DFT results

* GaAl2As3 (space group Cm), neutral arsenic vacancy (site 1 of 6), 36-atom simulation cell: r²SCAN (remark: doubtful: the moment doesn't fit the electron count, so bands are partly filled on this k-mesh) net spin magnetic moment per cell 0.533 Bohr magnetons, largest on-site spin moment 0.086 Bohr magnetons
* Au2CuSn3(10-10) surface (space group P-3m1), t_film = 7.4 Å: GGA-PBEsol electronic DOS in a window of about ±0.2 eV centered on the Fermi energy 0.558 states/eV per atom
* GaAlNAs(11-20) surface (space group P3m1), t_film = 7.1 Å: GGA-PBE surface energy σ 0.0 J m⁻²
* wurtzite indium(III) nitride(10-10) surface, t_film = 12.4 Å: revPBE+D3(BJ) electron affinity (EA) 4.6 eV; vs measured: InN (P63mc): electron affinity = 5.8 eV (approximate)
* LuNaSSe (space group I41md), (100) surface, 11.2 Å film: r²SCAN average nearest-neighbor distance 2.693 angstrom, z_max − z_min of the slab's atomic positions 8.866 angstrom, shortest nearest-neighbor distance 2.575 angstrom
* NbWSe4 (space group P-6m2), Mo substituting for W, 1 in 4: MACE-MPA-0 (machine-learned potential) (remark: doubtful: it includes the strain energy of another functional's geometry) ΔE_sub -0.3 eV
* Sr2SeS(110) surface (space group P4/mmm), t_film = 6.2 Å: GGA-PBE computed energy gap 2.7 eV
* SnGeSeTe (space group Cm): HSE (remark: doubtful: the gap is so narrow that the bands may be crossed or inverted) computed minimum direct energy gap 0.298 eV
* ilmenite-type MgMnO3, neutral manganese self-interstitial, 40-atom simulation cell: r²SCAN computed HOMO-LUMO gap 0.251 eV
* AlGa3As4 (space group Pm-3m): GGA-PBE K0 75 GPa
* hexagonal niobium disilicide(0001) surface, t_film = 8.8 Å: revPBE WF 3.9 eV; vs measured: NbSi2 (P6222): work function = 4.19 eV (298 K)
* yttrium niobate(100) surface (space group P21), t_film = 10.4 Å: r²SCAN computed minimum direct energy gap 3.346 eV; vs measured: bulk YNbO4 (C2/c): band gap = 4.1 eV (powder, absorption edge and luminescence excitation)
* 2H-gallium(III) arsenide(10-10) surface, t_film = 10.5 Å: GGA-PBEsol electron affinity (EA) 4.1 eV; vs measured: GaAs (F-43m): electron affinity = 4.07 eV (300 K)
* ZrSnGeSiO8 (space group I-4): rigid-ion Morse (force field) second-order elastic constant C44 59.66 GPa, max. Γ phonon freq. (computed cell) 909.4 cm^-1, mixing enthalpy with respect to I-4 Zr2GeSiO8 and I-4 Sn2GeSiO8 0.407 meV atom⁻¹
* Sr2TiSnO6 (space group I4/m), (100) surface, 11.2 Å film: rigid-ion Morse (force field) (remark: doubtful) surface energy σ 1.7 J m⁻²
* AgAl5 (space group P2/m): DFT-LDA average volume per atom 16 Å^3/atom
* Cd2SnO4 (space group Pbam), neutral Cd vacancy, 28-atom cell: GGA-PBEsol avg. 1NN radial relaxation around the defect (+ outward, − inward) 0.138 angstrom, maximum atomic displacement in the host lattice 0.753 angstrom
* AlInB4N6 (space group Cm): PET-MAD-S 1.6 (machine-learned potential) (remark: doubtful: the cell and its end members may not have kept one structure) mixing enthalpy with respect to Cm AlB2N3 and Cm InB2N3 29.81 meV atom⁻¹
* gamma-magnesium hydride (space group Pbcn): r²SCAN computed largest Eg near the Fermi energy 4.282 eV, computed HOMO-LUMO gap 4.282 eV
* 2H-SiGe: MS2 computed largest Eg near the Fermi energy 0.824 eV, computed HOMO-LUMO gap 0.824 eV; vs measured: Si0.5Ge0.5 (alloy, amorphous): optical gap = 1.45 eV (film, hydrogenated a-Si,Ge:H, about 50 at.% Ge, glow discharge, Tauc plot)
* Cd2Zn3S4Se (space group R3m): PET-MAD-S 1.6 (machine-learned potential) average volume per atom 22 Å^3/atom
* fcc scandium(111) surface, t_film = 5.4 Å: SCAN computed energy gap 0.0 eV; vs measured: bulk Sc (P63/mmc): band gap = 0 eV (a metal, no gap)
* LiBiI4 (space group Imma): PET-MAD-S 1.6+D3(BJ) (machine-learned potential) average volume per atom 37 Å^3/atom
* Mn3Co3Ge2 (space group Amm2): PET-OMat-S (machine-learned potential) isotropic shear modulus μ (Hill approximation) 53.75 GPa, Hill Young's modulus EH 141.1 GPa, VRH Poisson's ratio 0.312
* carbon (space group Fd-3m), substitutional nitrogen, 1 out of 54: DFT-LDA (remark: doubtful: it includes the strain energy of another functional's geometry) ΔE_sub 3.5 eV
* hcp Ru (space group P63/mmc): GGA-PBEsol lattice parameter along the a axis 2.692 angstrom, c 4.243 angstrom, ρ_calc 12.61 g/cm³, average nearest-neighbor distance 2.630 angstrom, shortest nearest-neighbor distance 2.630 angstrom; vs measured: a = 2.704, c = 4.278 Å (powder, X-ray diffraction), density = 12.37 g/cm³ (close-packed hexagonal, 298 K)
* Mg3Cd2ZnO6 (space group C2/m): r2SCAN+D3(BJ) (remark: doubtful: it includes the strain energy of another functional's geometry) E_f -2.2 eV/atom
* CaIrO3-type sodium magnesium fluoride: GGA-PBEsol me* 0.53 m_0
* ZnSnO3 (space group R32), N substituting for O (site 2 of 2), 1 in 24: GGA-PBEsol net spin magnetic moment per cell 1 Bohr magnetons, largest on-site spin moment 0.699 Bohr magnetons
* GaInSb2(11-20) surface (space group P3m1), t_film = 4.5 Å: LAK ionization potential 5.2 eV
* AgTa2Sb3 (space group P-4m2), neutral antimony vacancy (5-fold site), pure-element reservoirs, 24-atom supercell: rVV10 (remark: doubtful: it includes the strain energy of another functional's geometry) energy of formation 2.9 eV
* CdSiN2 (space group R3m), copper substituting for cadmium, 1 out of 7: PW91 (remark: doubtful: it includes the strain energy of another functional's geometry) ΔE_sub 0.1 eV